{"formula": "Sc4PSe3", "sg": "#221", "case": "(111) biaxial strain, ε_∥ = +2%, ε_⊥ = 0", "xc": "DFT (LDA)", "calculated bandgap energy [eV]": 0.00}
{"formula": "barium orthovanadate", "sg": "#166", "case": "ε_biax = -0.5% in the (0001) plane", "xc": "hybrid DFT (HSE06)", "calculated bandgap energy [eV]": 5.50, "experiment": "unstrained Ba3V2O8 (R-3m): optical gap = 3.57 eV (powder, diffuse reflectance edge)"}
{"formula": "InAgCu3", "sg": "#8", "case": "at 20 GPa", "xc": "hybrid DFT (HSE06)", "calculated bandgap energy [eV]": 0.00}
{"formula": "Rb2GeF2Cl4", "sg": "C2/m", "xc": "DFT (r2SCAN)", "calculated bandgap energy [eV]": 3.66}
{"formula": "Al2BAs3", "sg": "#156", "xc": "DFT (LDA)", "calculated bandgap energy [eV]": 0.49}
{"formula": "Y4Te3S4", "sg": "#12", "case": "+1.2% shear, axes [100] and [010]", "xc": "HISS", "calculated bandgap energy [eV]": 2.39}
{"formula": "HfSrN2", "sg": "#129", "case": "lattice parameters set to SrTiN2 values", "xc": "AM05", "calculated bandgap energy [eV]": 1.11}
{"formula": "TiSeTe", "sg": "#186", "xc": "hybrid DFT (HSE06)", "calculated bandgap energy [eV]": 0.00}
{"formula": "Sn6SiS4O4", "sg": "#216", "xc": "DFT (r2SCAN)", "calculated bandgap energy [eV]": 0.30}
{"formula": "In2ZnLaAg", "sg": "#107", "case": "lattice parameters set to MgLaZnIn2 values", "xc": "hybrid DFT (HSE06)", "calculated bandgap energy [eV]": 0.00}
{"formula": "SnBaN2", "sg": "#122", "xc": "RS-DDH", "calculated bandgap energy [eV]": 2.62}
{"formula": "HfIrCuIn", "sg": "F-43m", "xc": "HSE12s+SOC", "calculated bandgap energy [eV]": 0.00}
{"formula": "Se4O9", "sg": "#148", "xc": "r2SCAN+D3(BJ)", "remark": "doubtful: two programs disagree under rVV10", "calculated bandgap energy [eV]": 1.93}
{"formula": "AgPN2", "sg": "#122", "xc": "DFT (r2SCAN)", "calculated bandgap energy [eV]": 2.36}
{"formula": "ScCo2Sn", "sg": "Fm-3m", "case": "+3% biaxial strain in the (001) plane, other dimensions held", "xc": "PBEsol+DMFT", "calculated bandgap energy [eV]": 0.00}
{"formula": "NiPt2Sc", "sg": "#123", "xc": "hybrid DFT (HSE06)", "calculated bandgap energy [eV]": 0.00}
{"formula": "ScSbO4", "sg": "#14", "xc": "evGW0@r2SCAN", "calculated bandgap energy [eV]": 4.68}
{"formula": "ordered Ga0.5Al0.5N", "sg": "#123", "case": "at 12 GPa", "xc": "LMBJ", "calculated bandgap energy [eV]": 3.07}
{"formula": "trisodium phosphide", "sg": "#191", "xc": "hybrid DFT (HSE06)", "calculated bandgap energy [eV]": 0.82}
{"formula": "Sr2Sb2O2S3", "sg": "#12", "xc": "RS-DDH", "calculated bandgap energy [eV]": 1.73, "experiment": "Sr2Sb2O2S3 (P21/c): band gap = 2.44 eV (powder, diffuse reflectance)"}
{"formula": "BaSrCa2Li", "sg": "P4/mmm", "xc": "HSE12", "calculated bandgap energy [eV]": 0.00}
{"formula": "AlIn2Y2N5", "sg": "#166", "case": "+3% shear, axes [0001] and [11-20]", "xc": "HISS", "calculated bandgap energy [eV]": 3.00}
{"formula": "K3ScCl6", "sg": "R-3", "xc": "hybrid DFT (HSE06)", "calculated bandgap energy [eV]": 5.85}
{"formula": "Li3As", "sg": "Pm-3n", "case": "on the lattice of Li3P", "xc": "sX-LDA", "calculated bandgap energy [eV]": 1.14}